DFT results

Q: What does DFT-PBEsol give for CdZnSe2 (space group P3m1)?
A: The crystal density is 5.531 g/cm^3, the mean nearest-neighbour distance is 2.492 Å, the lattice parameter a is 4.126 Å, the unit cell dimension c is 6.837 Å and the mean distance d_avg of the 4 nearest atoms from the Se site is 2.542 Å.

Q: What does DFT (LDA) give for cubic HfO₃Pb?
A: The volume per atom is 13.6 Å3/atom.
Experiment gives HfO3Pb (Pbam) a volume of 14.10 Å³/atom (100 K, diffraction).

Q: What does MACE-MPA-0 (machine-learned potential) give for BNb₂O (space group R3̄m)?
A: The Hill shear modulus is 82.08 GPa, the VRH-averaged elastic modulus E is 220.7 GPa, the C11 is 349.7 GPa, the C12 is 187.8 GPa, the C13 is 177.0 GPa and the C33 is 346.6 GPa.

Q: What does DFT-r2SCAN give for Ti2Sn3O10 (space group Cmm2)?
A: The ΔH_f is -2.42 eV/atom.

Q: What does PBE+D4 give for CCaO₃ (space group Pnma) (+2% uniaxial strain along [001], other dimensions held)?
A: The calculated E_g is 4.67 eV.

Q: What does SCAN give for 3R-NbS₂ (space group R3m)?
A: The calculated E_g is 0.00 eV.
In the lab, NbS2 (2H, P63/mmc) shows a band gap of 0 eV (a metal, no gap).

Task: estimate the DFT-PBE result for Sr2FeO3F (space group P4/nmm) (+1% biaxial strain in the (001) plane, other dimensions held).
Answer: mean nearest-neighbour distance 2.194 Å, minimum first-shell distance around F 2.503 Å and maximum first-shell bond length around fluorine 3.240 Å

Task: estimate the PBE+D3 result for GeSSe (space group P3m1) (-0.5% uniaxial strain along [1-100]) (remark: without LO-TO splitting).
Answer: maximum zone-center phonon frequency (no LO-TO splitting) 349 cm^-1

Q: What does DFT-PBE give for LiO₃Ta (space group P4/mbm)?
A: The energy relative to the R3c phase is 87.76 meV per atom.

Task: estimate the RPBE result for FLi.
Answer: volume per atom 9.1 Å3/atom
In the lab, FLi (Fm-3m) shows a volume of 8.17 Å³/atom (diffraction).

Q: What does DFT-PBE give for Ni₃Pd₂Pt₃ (space group Pmmm) (remark: doubtful: it includes the strain energy of another functional's geometry)?
A: The ΔH_f is -0.02 eV/atom.

Task: estimate the GFN1-xTB (tight binding) result for In₆NP₅ (space group P31m) (remark: without LO-TO splitting).
Answer: maximum zone-center phonon frequency (no LO-TO splitting) 392 cm^-1

Task: estimate the AM05 result for CdHg₆Li (space group P4/mmm) (on the lattice of LiAu6Cd).
Answer: calculated E_g 0.00 eV

Q: What does optB88-vdW give for Bi₂GeSnTe₅ (space group R3m) (+1.5% shear strain between [1-100] and [0001]) (remark: doubtful: the k-points may have missed a band edge, or a crossing of bands)?
A: The calculated E_g^dir is 0.395 eV.

Task: estimate the DFT (LDA) result for TiCrN2 (space group P4/mmm) (-1.2% biaxial strain in the (110) plane).
Answer: density of states within about 0.2 eV of the Fermi energy 0.556 states/eV per atom, average v_F 3.989 10⁵ m/s, spin polarization ratio near the Fermi energy 28.54 %, highest spin magnetic moment among all atomic sites 1.931 μ_B, ΔE vs. the undeformed cell 6.276 meV per atom and mean in-plane stress σ_∥ (positive = tensile) -9.538 GPa

Task: estimate the DFT-PBE result for AlLa₃P (space group Pm3̄m).
Answer: density of states within about 0.2 eV of the Fermi energy 0.655 states/eV per atom, Hill shear modulus 28.37 GPa, VRH-averaged elastic modulus E 71.18 GPa, C11 126.5 GPa, C12 9.22 GPa and C44 16.63 GPa

Q: What does DFT-PBE give for ordered BaHg₀.₅Zn₀.₅O₂ (space group P4/mmm) (+2% biaxial strain in the (001) plane, other dimensions held)?
A: The ΔE vs. the undeformed cell is 6.789 meV per atom and the mean in-plane stress σ_∥ (positive = tensile) is 2.911 GPa.

Task: estimate the SCAN result for TiVCN (space group R3m).
Answer: density of states within about 0.2 eV of the Fermi energy 0.419 states/eV per atom and average v_F 4.295 10⁵ m/s

Task: estimate the DFT-PBEsol result for PbS₅Sn₄ (space group I4/mmm).
Answer: lattice parameter a 4.085 Å, unit cell dimension c 28.89 Å, crystal density 5.802 g/cm^3, mean nearest-neighbour distance 2.843 Å, minimum first-shell distance around S 2.824 Å and maximum first-shell bond length around sulfur 2.957 Å
In experiments on PbS5Sn4 (montesite), the density is 5.66 g/cm³ (natural, massive; species status uncertain).

Task: estimate the DFT (LDA) result for Na3TaNb2O9 (space group Amm2).
Answer: average electron effective mass 0.42 m0

Q: What does PBE+D3(BJ) give for Mo2S3Se (space group Pmn21)?
A: The relative energy vs. Pmm2 ordering is -2.593 meV per atom.

Q: What does DFT (LDA) give for Ga₂N₃Sc (space group P3m1)?
A: The crystal density is 5.246 g/cm^3, the mean nearest-neighbour distance is 1.959 Å, the lattice parameter a is 3.240 Å, the unit cell dimension c is 15.76 Å and the mean distance d_avg of the 4 nearest atoms from the Sc site is 2.030 Å.

Task: estimate the PBE+D3(BJ) result for GaLiSSe (space group P3m1).
Answer: crystal density 3.865 g/cm^3, mean nearest-neighbour distance 2.411 Å, lattice parameter a 3.825 Å, unit cell dimension c 12.73 Å and mean distance d_avg of the 4 nearest atoms from the Li site 2.429 Å

Q: What does SCAN give for AlCNbTi (space group P6̄m2) (P-6m2 order with 33% unlike pairs) (remark: doubtful: it includes the strain energy of another functional's geometry)?
A: The relative energy vs. P3̄m1 ordering is -23.78 meV per atom.